Calculated properties

Calculations on SnHfO$_{4}$ in #65 (+0.5% uniaxial strain along [001]) with PET-OMat-S (machine-learned potential) yield a V/N of 12.7 Å³/atom.
Calculations on ordered MoS$_{0.75}$Se$_{1.25}$ in #156 (P3m1 order with 10% unlike pairs) with PET-MAD-S 1.6+D3(BJ) (machine-learned potential) yield a V/N of 19.5 Å³/atom.
Calculations on Mn$_{6}$O in #162 with r2SCAN yield a V/N of 9.9 Å³/atom.
Calculations on ordered W$_{0.5}$Mo$_{0.5}$S$_{2}$ in #187 with PET-OMat-S+D3(BJ) (machine-learned potential) yield a V/N of 17.6 Å³/atom.
With PBE, we obtain for AlIn$_{2}$Sb$_{2}$As in #156 (+2.4% biaxial strain in the (0001) plane) a V/N of 33.1 Å³/atom.
With LDA, we obtain for AlTi$_{5}$I$_{2}$ in #139 (-3% uniaxial strain along [001]) a V/N of 20.4 Å³/atom.
Calculations on Pb$_{2}$SnCGe$_{2}$ in #156 with PET-OMat-S (machine-learned potential) yield a V/N of 26.4 Å³/atom.
With rVV10, we obtain for MoSnS3Se in P3m1 a V/N of 21.9 Å³/atom.
Calculations on hexagonal MgCsCl$_{3}$ in #194 with SevenNet-l3i5 (machine-learned potential) yield a V/N of 30.0 Å³/atom.
Calculations on Co$_{4}$YSrO$_{7}$ in #5 with PBE+U yield a V/N of 13.3 Å³/atom.
Calculations on ZrNbC$_{2}$ in #156 with PBEsol yield a V/N of 13.6 Å³/atom.
With PBEsol, we obtain for K3NaCr2O8 in P-3m1 (at 3 GPa) a V/N of 14.4 Å³/atom. Measurements on K3NaCr2O8 (P-3m1) at ambient pressure find a volume of 15.96 Å³/atom (diffraction).
Calculations on GaSc$_{2}$N$_{3}$ in #164 (+0.5% biaxial strain in the (0001) plane) with PBEsol yield a V/N of 10.6 Å³/atom.
Calculations on LuF$_{3}$ in #164 (at 8 GPa) with r2SCAN+D4 yield a V/N of 12.3 Å³/atom.
Calculations on CuCo2BiO4 in C2/m (at 15 GPa) with r2SCAN yield a V/N of 10.5 Å³/atom.
With PBE, we obtain for Ni$_{2}$FeMn in #123 a V/N of 11.8 Å³/atom.